DFT results

Within DFT-r2SCAN, AuTe2Tl in I-4m2 (biaxial ε∥ = -1.5%, (001) plane) (remark: without LO-TO splitting) is found to have a highest-frequency Γ mode without LO–TO splitting of 130 cm⁻¹.

Within GFN1-xTB (tight binding), rock-salt InN in Fm-3m (+0.75% biaxial strain in the (001) plane) (remark: without LO-TO splitting) is found to have a highest-frequency Γ mode without LO–TO splitting of 266 cm⁻¹. In experiments on InN (F-43m), the highest zone-centre phonon is 457 cm⁻¹ (film, Raman scattering).

Within DFT-PBEsol, HgSe2Zn in P6_3mc (remark: without LO-TO splitting) is found to have a highest-frequency Γ mode without LO–TO splitting of 224 cm⁻¹.

WZ AlAs (+3% biaxial strain parallel to (0001), zero out-of-plane strain) was studied in revPBE+D3(BJ) (remark: without LO-TO splitting), where its highest-frequency Γ mode without LO–TO splitting equals 356 cm⁻¹. Experiment gives unstrained AlAs (zinc blende, F-43m) a highest zone-centre phonon of 363 cm⁻¹ (Raman).

Mn2PAs in P-6m2 was studied in SevenNet-l3i5 (machine-learned potential) (remark: without LO-TO splitting), where its highest-frequency Γ mode without LO–TO splitting equals 304 cm⁻¹.

Within DFT-PBEsol, sphalerite (SZn) (biaxial ε∥ = -1%, (001) plane) (remark: without LO-TO splitting) is found to have a highest-frequency Γ mode without LO–TO splitting of 288 cm⁻¹. Measurements on unstrained SZn (F-43m) find a highest zone-centre phonon of 278 cm⁻¹ (at 16 K, by Raman scattering).

Within rigid-ion Morse (force field), GeMg2O6Sn in R3 (P = 8 GPa) (remark: without LO-TO splitting) is found to have a highest-frequency Γ mode without LO–TO splitting of 845 cm⁻¹.

Within PET-OMAD-S (machine-learned potential), wurtzite BN (sheared by +3.38% between the [1-100] and [11-20] axes) (remark: without LO-TO splitting) is found to have a highest-frequency Γ mode without LO–TO splitting of 1130 cm⁻¹. Experiment gives unstrained BN (hexagonal, AA' stacking, P63/mmc) a highest zone-centre phonon of 1366 cm⁻¹ (Raman spectroscopy).

BaO6PbZr2 in P4/mmm was studied in SevenNet-l3i5 (machine-learned potential) (remark: without LO-TO splitting), where its highest-frequency Γ mode without LO–TO splitting equals 705 cm⁻¹.

PtY2Zn in P4/mmm was studied in DFT-PBE (remark: without LO-TO splitting), where its highest-frequency Γ mode without LO–TO splitting equals 181 cm⁻¹.

GeSi3 in R3m (P = 2 GPa) was studied in DFT (LDA) (remark: without LO-TO splitting), where its highest-frequency Γ mode without LO–TO splitting equals 514 cm⁻¹. In the lab, Si0.75Ge0.25 (diamond-type random alloy, Fd-3m) shows a highest zone-centre phonon of 502 cm⁻¹ (film, 300 K, Raman scattering).

AsB3N2 in P6_3/mmc was studied in rVV10 (remark: without LO-TO splitting), where its highest-frequency Γ mode without LO–TO splitting equals 1389 cm⁻¹.